HSE06 predicts that Ga$_{4}$PAsSb$_{2}$ in P$\bar{4}$m2, tetragonal has an atomic volume of 25 Å^3/atom. SevenNet-l3i5 (machine-learned potential) predicts that Hf$_{4}$CF$_{3}$ in Pm$\bar{3}$m, cubic has an atomic volume of 13 Å^3/atom. PET-OMat-S (machine-learned potential) gives NiPd$_{2}$RuGe$_{2}$ in P$\bar{4}$m2, tetragonal (+1.5% uniaxial strain along [001]) an atomic volume of 15 Å^3/atom. r2SCAN predicts that Li$_{2}$KF$_{3}$ in Immm, orthorhombic has an atomic volume of 11 Å^3/atom. MACE-MPA-0+D3(BJ) (machine-learned potential) predicts that NbNaCs$_{2}$Se$_{4}$ in I$\bar{4}$2m, tetragonal has an atomic volume of 34 Å^3/atom. MS2 gives beta-cristobalite silica in I$\bar{4}$2d, tetragonal (+1.6% biaxial strain in the (001) plane) an atomic volume of 16 Å^3/atom. Experimentally, unstrained SiO2 (P3221) has a volume of 13.03 Å³/atom (diffraction). LDA gives InCu$_{2}$Pt in I$\bar{4}$m2, tetragonal an atomic volume of 14 Å^3/atom. rev-vdW-DF2 gives SnTaHf$_{2}$ in Cmcm, orthorhombic an atomic volume of 21 Å^3/atom. LDA gives CdMgSSe in R3m, rhombohedral an atomic volume of 24 Å^3/atom. PBEsol gives Pb$_{3}$ZrSr$_{4}$O$_{12}$ in P$\bar{1}$, triclinic (-1.6% biaxial strain in the (010) plane) an atomic volume of 14 Å^3/atom. PBEsol gives Cu2NiSiO4 in P2/m (+0.8% uniaxial strain along [001]) an atomic volume of 10 Å^3/atom. LDA predicts that SnZrCl6 in R-3 (-0.8% uniaxial strain along [0001]) has an atomic volume of 25 Å^3/atom.